zinc-blende AlP [F-43m], +3% biaxial strain in the (001) plane, other dimensions held by TPSS → directionally averaged hole effective mass (harmonic mean) 0.344 m_e, ΔE vs. the undeformed cell 20.86 meV atom⁻¹, half-trace of the in-plane stress tensor (compression negative) 5.132 GPa
fcc zirconium by MEAM (force field) → ΔE vs. HCP 54.64 meV atom⁻¹
Cd2ZnS3 [Imm2] by LDA → calculated bandgap 1.10 eV
antifluorite dimagnesium stannide, at the lattice parameters of Mg2Pb by LDA (remark: without LO-TO splitting) → highest Γ-point phonon frequency 210 cm^-1 [expt.: unstrained Mg2Sn (antifluorite, Fm-3m): highest zone-centre phonon = 221 cm⁻¹ (ceramic, 300 K, Raman spectroscopy)]
GaBAs2 [P-4m2], under biaxial strain of +2% in the (001) plane, other dimensions fixed by PBE → ΔE vs. the undeformed cell 8.821 meV atom⁻¹, half-trace of the in-plane stress tensor (compression negative) 3.694 GPa
ZrNb2C [P63/mmc] by MS2 → D(E) averaged from about 0.2 eV below to about 0.2 eV above E_F 0.969 states/eV per atom
CsCl-type CaCd by r2SCAN → stiffness matrix element C44 32.28 GPa, direction-averaged Drude plasma frequency 6.484 eV, orientationally averaged ρλ figure of merit 10.57 10⁻¹⁶ Ω m², Poisson's ratio (Voigt–Reuss–Hill average) 0.247, polycrystalline longitudinal elastic wave velocity v_l 3.716 km s⁻¹, transverse acoustic velocity v_T in polycrystalline form 2.154 km s⁻¹
SiC (carborundum) [P-6m2], under biaxial strain of -1.5% in the (0001) plane, other dimensions fixed by HSE06 → calculated bandgap 2.53 eV [expt.: unstrained SiC (4H, P63mc): band gap = 3.26 eV (300 K)]
AlN (aluminium nitride), ε_biax = -0.75% in the (0001) plane by GW (G0W0@PBE) → calculated bandgap 5.82 eV [expt.: unstrained AlN (wurtzite, P63mc): band gap = 6.2 eV (300 K, direct)]
WTaCSi [P3m1] by r2SCAN → in-plane ρλ product 12.13 10⁻¹⁶ Ω m², product of resistivity and electron mean free path along the c direction 11.84 10⁻¹⁶ Ω m²
beta-HGaO2 [Pmn21] by PBEsol → K_0 161 GPa
BaCO3 [R3m], +4.5% uniaxial strain along [0001], other dimensions held by HSE06@PBE → calculated minimum direct band gap 6.411 eV
B2 rhodium aluminide, under 4.5 GPa by r2SCAN → D(E) averaged from about 0.2 eV below to about 0.2 eV above E_F 0.230 states/eV per atom, Fermi velocity averaged over the Fermi surface 6.287 10⁵ m/s, direction-averaged Drude plasma frequency 5.025 eV, orientationally averaged ρλ figure of merit 17.31 10⁻¹⁶ Ω m²
L12 LaPd3 [Pm-3m] by r2SCAN → volume per atom 18.5 A^3/atom [expt.: volume = 18.98 Å³/atom (diffraction)]
wurtzite cadmium(II) selenide by PBEsol → directionally averaged hole effective mass (harmonic mean) 0.165 m_e [expt.: hole mass = 0.6 m_e]
MoTaW2 [P4/mmm] by PBEsol → volume per atom 16.0 A^3/atom
RbYS2 [R-3m], ε_biax = -2% in the (0001) plane by PBEsol → volume per atom 25.7 A^3/atom [expt.: unstrained RbYS2 (R-3m): volume = 26.95 Å³/atom (302 K, diffraction)]
ZnSe (zinc monoselenide), uniaxially strained by -2.4% along [001], zero transverse strain by PBEsol → ΔE vs. the undeformed cell 4.280 meV atom⁻¹, uniaxial stress σ (positive in tension) -2.223 GPa
Al3SbAs2 [I-4m2] by PET-OMAD-S (machine-learned potential) (remark: without LO-TO splitting) → highest Γ-point phonon frequency 359 cm^-1
AlB2-type scandium diboride by r2SCAN → ΔE_f -0.92 eV/atom [expt.: formation enthalpy = -307 kJ/mol, or -1.061 eV/atom (AlB2 type, solution calorimetry)]
MgZn2SSe2 [I-4m2] by PET-OMat-S (machine-learned potential) (remark: without LO-TO splitting) → highest Γ-point phonon frequency 330 cm^-1
Ni3InN [Pm-3m] by r2SCAN → e-ph coupling constant 0.252, electron mean free path at 300 K 11.04 nm
Al6P5N [P31m] by PBEsol → effective mass of electrons 0.38 m_e
AgCl (silver monochloride) [P63mc] by WC (remark: doubtful: it includes the strain energy of another functional's geometry) → energy difference ΔE vs. the rock salt (B1) structure 23.80 meV atom⁻¹
defect chalcopyrite zinc aluminum selenide by PBEsol+D3 → volume per atom 23.3 A^3/atom [expt.: volume = 23.58 Å³/atom (diffraction)]
ZrRuN [P4/nmm] by SevenNet-l3i5 (machine-learned potential) → volume per atom 14.5 A^3/atom
Cu3TaSe4 [P-43m] by RPBE → calculated minimum direct band gap 2.044 eV
Ti2RuAl [P4/mmm] by LDA (remark: without LO-TO splitting) → highest Γ-point phonon frequency 323 cm^-1
galena (lead monosulfide) [Fm-3m] by PBEsol → isotropic average of the lattice thermal conductivity tensor at 300 K 1.986 W m⁻¹ K⁻¹, average lattice thermal conductivity of the isotopically pure crystal at 300 K 1.988 W m⁻¹ K⁻¹ [expt.: thermal conductivity = 2.28 W/(m K) (galena, polycrystal, 298 K)]
Ta2Si (ditantalum silicide) [I4/mcm], ε_biax = +3% in the (110) plane by PBEsol → D(E) averaged from about 0.2 eV below to about 0.2 eV above E_F 0.571 states/eV per atom, direction-averaged Drude plasma frequency 3.372 eV, orientationally averaged ρλ figure of merit 16.88 10⁻¹⁶ Ω m², ΔE vs. the undeformed cell 35.34 meV atom⁻¹, half-trace of the in-plane stress tensor (compression negative) 11.35 GPa
SrGa4 [I4/mmm] by PBEsol → lattice parameter a 4.393 angstrom, lattice parameter c 10.64 angstrom, density ρ 5.930 g/cm^3, mean nearest-neighbor separation 2.712 angstrom [expt.: a = 4.43, c = 10.71 Å (BaAl4 type)]
Li3As [P63/mmc], +2% uniaxial strain along [0001] by PBEsol (remark: without LO-TO splitting) → highest Γ-point phonon frequency 441 cm^-1